TmMn6Ge6 (P6/mmm): calculated and measured properties

Lattice constant c. Calculations give 8.11 Å with DFT (PBE). In the lab it is 8.143 Å (diffraction), 8.14 Å (diffraction) and 8.139 Å.

Lattice constant a. Calculations give 5.173 Å with DFT (PBE). Measurements give 5.219 Å, 5.211 Å (diffraction) and 5.207 Å (diffraction).

Volume. Calculations give 14.46 Å³/atom with DFT (PBE) and 14.41 Å³/atom with r2SCAN meta-GGA. In the lab it is 14.72 Å³/atom (diffraction) and 14.71 Å³/atom (diffraction).